Computed values

Compound, Space group, Case, Functional, Remark, Result, experiment
YAlC, Cmcm, -, DFT (r2SCAN), -, lattice constant a 3.404 Å; unit-cell edge length b 11.44 Å; c-axis length 5.048 Å; calculated density 4.321 g cm⁻³; mean nearest-neighbour distance 2.193 Å, -
HgIn4Sb4Se, R3m, +0.8% [11-20] uniaxial strain, DFT (r2SCAN), -, lattice constant a 4.609 Å; c-axis length 55.76 Å; calculated density 5.921 g cm⁻³; mean nearest-neighbour distance 2.769 Å; minimum first-shell coordination distance d_min of Se 2.617 Å; longest Se–neighbour distance in the first coordination sphere 2.834 Å, -
zinc-blende manganese telluride, -, +1.5% (111) biaxial strain, DFT-PBEsol, -, lattice constant a 6.275 Å; calculated density 4.909 g cm⁻³; mean nearest-neighbour distance 2.711 Å; minimum first-shell coordination distance d_min of Te 2.711 Å; longest Te–neighbour distance in the first coordination sphere 2.720 Å; strain component in the direction normal to (111) -1.428 %, "unstrained MnTe (hexagonal, P63/mmc): density = 6 g/cm³ (298 K); unstrained MnTe (α, zinc blende, F-43m): a = 6.338 Å (298 K)"
M'-lutetium tantalate, P2/c, +1.5% (010) biaxial strain, DFT (r2SCAN), -, lattice constant a 5.144 Å; unit-cell edge length b 5.333 Å; c-axis length 5.330 Å; calculated density 9.592 g cm⁻³; mean nearest-neighbour distance 1.983 Å; minimum first-shell coordination distance d_min of O 1.879 Å, "LuTaO4 (M'-type fergusonite, P2/a, P2/c): a = 5.237, b = 5.424, c = 5.058 Å (ceramic, P2/a setting, powder XRD, on the paper's own axes); unstrained LuTaO4 (phase not stated): density = 9.75 g/cm³"
Hf3ZrC3N, Amm2, -, DFT (r2SCAN), -, lattice constant a 3.270 Å; unit-cell edge length b 6.541 Å; c-axis length 9.248 Å; calculated density 11.36 g cm⁻³; mean nearest-neighbour distance 2.301 Å, -
PbTi2NbO6, Fm-3m, 8 GPa, DFT (r2SCAN), "doubtful: a missing or small moment may come from starting with too little spin, or none", lattice constant a 7.662 Å; calculated density 7.262 g cm⁻³; mean nearest-neighbour distance 2.074 Å; mean distance between the niobium site and the 12 closest atoms 2.709 Å, -
Ni6In2BiSb, P-6m2, -, DFT (r2SCAN), -, lattice constant a 4.205 Å; c-axis length 10.34 Å; calculated density 9.575 g cm⁻³; mean nearest-neighbour distance 2.506 Å, -
Ta3Nb2C5, Immm, -, DFT (r2SCAN), -, lattice constant a 3.158 Å; unit-cell edge length b 4.475 Å; c-axis length 15.80 Å; calculated density 11.73 g cm⁻³; mean nearest-neighbour distance 2.229 Å; minimum first-shell coordination distance d_min of Nb 2.234 Å, -
molybdenum diselenide, C2/m, 1.5 GPa, r2SCAN+rVV10, -, lattice constant a 13.54 Å; unit-cell edge length b 3.288 Å; c-axis length 5.922 Å; calculated density 6.936 g cm⁻³; mean nearest-neighbour distance 2.530 Å; minimum first-shell coordination distance d_min of Se 2.497 Å, MoSe2 (P63/mmc) at ambient pressure: density = 6.9 g/cm³
CuPN2, I-42d, -2.4% biaxial strain in the (001) plane, hybrid DFT (HSE06), -, lattice constant a 4.375 Å; c-axis length 7.808 Å; calculated density 5.446 g cm⁻³; mean nearest-neighbour distance 1.743 Å; minimum first-shell coordination distance d_min of Cu 2.075 Å; longest Cu–neighbour distance in the first coordination sphere 2.075 Å, "unstrained CuPN2 (I-42d): a = 4.503, c = 7.616 Å (powder X-ray diffraction)"
ordered Ti4Mo0.5W0.5Rh3, I4/mmm, -, DFT (r2SCAN), -, lattice constant a 4.423 Å; c-axis length 24.59 Å; calculated density 8.835 g cm⁻³; mean nearest-neighbour distance 2.665 Å, -
C6H9BF3NO, P21/c, -, r2SCAN+D3(BJ), -, lattice constant a 7.507 Å; c-axis length 13.35 Å; calculated density 1.612 g cm⁻³; mean nearest-neighbour distance 1.154 Å; β (conventional cell) 91.89 deg, "a = 7.575, b = 7.524, c = 13.589 Å (98 K, X-ray diffraction, on the paper's own axes)"
rhombohedral lanthanum gallate, R-3c, -, DFT-PBEsol, -, lattice constant a 5.526 Å; c-axis length 13.27 Å; calculated density 7.283 g cm⁻³; mean nearest-neighbour distance 2.060 Å, "a = 5.543, c = 13.437 Å (trigonal); LaGaO3 (perovskite, Pnma): density = 7.208 g/cm³ (from unit-cell volume)"
C6H8N10O10, P-1, -0.8% (010) biaxial strain, HSE06+D3, -, lattice constant a 6.644 Å; unit-cell edge length b 6.793 Å; c-axis length 8.111 Å; calculated density 1.857 g cm⁻³; mean nearest-neighbour distance 1.202 Å; minimum first-shell coordination distance d_min of H 1.021 Å, "C6H8N10O10 (P-1): a = 6.713, b = 6.77, c = 8.138 Å (173 K, X-ray diffraction, on the paper's own axes)"
Ba2Pd6GaAs, R-3m, -, DFT (r2SCAN), -, lattice constant a 6.667 Å; c-axis length 17.08 Å; calculated density 8.015 g cm⁻³; mean nearest-neighbour distance 2.621 Å; minimum first-shell coordination distance d_min of Ga 2.505 Å; longest Ga–neighbour distance in the first coordination sphere 2.505 Å, -
Mn2VO5, C2/c, -, PBE+U, -, lattice constant a 10.06 Å; unit-cell edge length b 5.226 Å; c-axis length 7.286 Å; β (conventional cell) 113.6 deg, -
Fe4CoGa5, P4/mmm, -1% (001) biaxial strain, DFT-PBEsol, -, lattice constant a 2.823 Å; c-axis length 14.43 Å; calculated density 9.116 g cm⁻³; mean nearest-neighbour distance 2.462 Å; minimum first-shell coordination distance d_min of Co 2.461 Å; longest Co–neighbour distance in the first coordination sphere 2.461 Å, -
YNiGeSi, Cmcm, -, DFT (r2SCAN), -, lattice constant a 4.016 Å; unit-cell edge length b 16.68 Å; c-axis length 4.006 Å; calculated density 6.148 g cm⁻³; mean nearest-neighbour distance 2.487 Å, -
Al5N3PAs, Imm2, -0.5% (010) biaxial strain, DFT (r2SCAN), -, lattice constant a 3.454 Å; unit-cell edge length b 3.481 Å; c-axis length 23.22 Å; calculated density 3.365 g cm⁻³; mean nearest-neighbour distance 2.060 Å; minimum first-shell coordination distance d_min of As 2.337 Å, -
NiAgGa4, P4/mmm, -, DFT (r2SCAN), -, lattice constant a 4.011 Å; c-axis length 6.263 Å; calculated density 7.342 g cm⁻³; mean nearest-neighbour distance 2.466 Å; minimum first-shell coordination distance d_min of Ni 2.425 Å; longest Ni–neighbour distance in the first coordination sphere 2.425 Å, -
AuAg2S2, I4/mmm, -, r2SCAN+D3(BJ), -, lattice constant a 3.616 Å; c-axis length 15.38 Å; calculated density 7.875 g cm⁻³; mean nearest-neighbour distance 2.406 Å, -
K2FeRuO6, R3m, -0.5% uniaxial strain along [0001], DFT (r2SCAN), -, lattice constant a 5.224 Å; c-axis length 17.15 Å; calculated density 4.069 g cm⁻³; mean nearest-neighbour distance 2.066 Å; minimum first-shell coordination distance d_min of Fe 1.877 Å; longest Fe–neighbour distance in the first coordination sphere 1.880 Å, -
germanium carbide, P3m1, -, r2SCAN+rVV10, -, lattice constant a 2.880 Å; c-axis length 10.60 Å; calculated density 5.536 g cm⁻³; mean nearest-neighbour distance 1.868 Å; minimum first-shell coordination distance d_min of C 1.729 Å; longest C–neighbour distance in the first coordination sphere 1.974 Å, -
Zr3FeCu, Fmmm, -, DFT (r2SCAN), -, lattice constant a 5.697 Å; unit-cell edge length b 8.914 Å; c-axis length 14.51 Å; calculated density 7.085 g cm⁻³; mean nearest-neighbour distance 2.550 Å, -